Simulation summary

## orthorhombic Pb3ZnSSe3 in Amm2
PET-OMAD-S (machine-learned potential) results
shear modulus (Hill average): 15.00 GPa
Young's modulus (Hill average): 39.71 GPa
highest zone-centre vibration of the computed cell: 232.1 cm⁻¹
Poisson's ratio (Hill average): 0.324
longitudinal speed of sound in a polycrystal: 2.795 km/s
transverse speed of sound in a polycrystal: 1.427 km/s

## tetragonal LiBiF4 in I41/a
DFT-HSE06 results
volume: 13.1 Å³ per atom
measured: volume = 13.25 Å³/atom (diffraction)